Computed values

ordered PbSi0.5Ge1.5 (space group Cm)
functional: r²SCAN
remark: without LO-TO splitting
highest phonon wavenumber at q = 0 (without LO–TO splitting): 364 cm^-1

CaBe2N2 (space group I4/mcm)
functional: r²SCAN
remark: without LO-TO splitting
highest phonon wavenumber at q = 0 (without LO–TO splitting): 1099 cm^-1

BClBrI (space group P21/m)
functional: PET-OMat-S+D3(BJ) (machine-learned potential)
remark: without LO-TO splitting
highest phonon wavenumber at q = 0 (without LO–TO splitting): 870 cm^-1

La3CuSnSe7 (space group P63), -1.2% biaxial strain in the (0001) plane
functional: r²SCAN
remark: without LO-TO splitting
highest phonon wavenumber at q = 0 (without LO–TO splitting): 255 cm^-1

Cd4SSe2Te (space group P-4m2), at 4 gigapascals
functional: Stillinger-Weber (force field)
remark: without LO-TO splitting
highest phonon wavenumber at q = 0 (without LO–TO splitting): 385 cm^-1

Na2Au2SnPbO4 (space group C2), lattice parameters set to Ag2Au2SnPbO4 values
functional: SevenNet-l3i5 (machine-learned potential)
remark: without LO-TO splitting
highest phonon wavenumber at q = 0 (without LO–TO splitting): 556 cm^-1

Ba2LuZrO6 (space group C2/m)
functional: r²SCAN
remark: without LO-TO splitting
highest phonon wavenumber at q = 0 (without LO–TO splitting): 725 cm^-1

L12 NbRh3
functional: optPBE-vdW
remark: without LO-TO splitting
highest phonon wavenumber at q = 0 (without LO–TO splitting): 210 cm^-1

AgPt (space group P4/nmm), lattice parameters set to RuPt values
functional: HSE12
remark: without LO-TO splitting
highest phonon wavenumber at q = 0 (without LO–TO splitting): 257 cm^-1

V2MoRe (space group F-43m)
functional: GGA-PBEsol
remark: without LO-TO splitting
highest phonon wavenumber at q = 0 (without LO–TO splitting): 305 cm^-1

AgInCl3Br (space group P1)
functional: r²SCAN
remark: without LO-TO splitting
highest phonon wavenumber at q = 0 (without LO–TO splitting): 311 cm^-1

CdZn2Te3 (space group P3m1)
functional: GGA-PBEsol
remark: without LO-TO splitting
highest phonon wavenumber at q = 0 (without LO–TO splitting): 186 cm^-1

Rb2SCl6 (space group Fm-3m), lattice parameters set to Rb2SeCl6 values
functional: GGA-PBEsol
remark: without LO-TO splitting
highest phonon wavenumber at q = 0 (without LO–TO splitting): 352 cm^-1

Cs2SiGeH6 (space group Pm), lattice parameters set to Rb2SiGeH6 values
functional: r²SCAN
remark: without LO-TO splitting
highest phonon wavenumber at q = 0 (without LO–TO splitting): 1981 cm^-1

Hf3N4 (space group C2/m)
functional: PET-OMAD-S (machine-learned potential)
remark: without LO-TO splitting
highest phonon wavenumber at q = 0 (without LO–TO splitting): 759 cm^-1

Cs2SrFeO6 (space group Fm-3m)
functional: GGA-PBEsol
remark: not the ground state; doubtful; without LO-TO splitting
highest phonon wavenumber at q = 0 (without LO–TO splitting): 651 cm^-1

Al3BP3Sb (space group P3m1)
functional: GGA-PBEsol
remark: without LO-TO splitting
highest phonon wavenumber at q = 0 (without LO–TO splitting): 532 cm^-1

zincblende aluminum monophosphide, +3% biaxial strain in (111), no Poisson relaxation
functional: GGA-PBEsol
remark: without LO-TO splitting
highest phonon wavenumber at q = 0 (without LO–TO splitting): 412 cm^-1
experimental value: unstrained AlP (zincblende, F-43m): zone-centre TO phonon 440 cm⁻¹

Zn2Sn2As3Sb (space group C2)
functional: PET-MAD-S 1.6 (machine-learned potential)
remark: without LO-TO splitting
highest phonon wavenumber at q = 0 (without LO–TO splitting): 234 cm^-1

8H-carborundum, at 4 gigapascals
functional: GGA-PBEsol
remark: without LO-TO splitting
highest phonon wavenumber at q = 0 (without LO–TO splitting): 961 cm^-1
experimental value: SiC (3-layer polytype, F-43m) at ambient pressure: highest zone-centre phonon 795 cm⁻¹ (Raman)

HfS3 (hafnium trisulphide) (space group P21/m), [100]–[010] shear strain: +3.6%
functional: HSE06+D3
remark: without LO-TO splitting
highest phonon wavenumber at q = 0 (without LO–TO splitting): 554 cm^-1
experimental value: unstrained HfS3 (P21/m): highest zone-centre phonon 525 cm⁻¹ (Bu diatomic S-S stretch, infrared transmission)

RbCd4P2Bi (space group R-3m)
functional: r²SCAN
remark: without LO-TO splitting
highest phonon wavenumber at q = 0 (without LO–TO splitting): 263 cm^-1

Ti6SeO5 (space group P-62m), -1% biaxial strain parallel to (10-10)
functional: r²SCAN
remark: without LO-TO splitting
highest phonon wavenumber at q = 0 (without LO–TO splitting): 503 cm^-1

NiAs-type niobium(II) sulfide, +1.5% biaxial strain parallel to (10-10)
functional: vdW-DF3-opt1
remark: without LO-TO splitting
highest phonon wavenumber at q = 0 (without LO–TO splitting): 375 cm^-1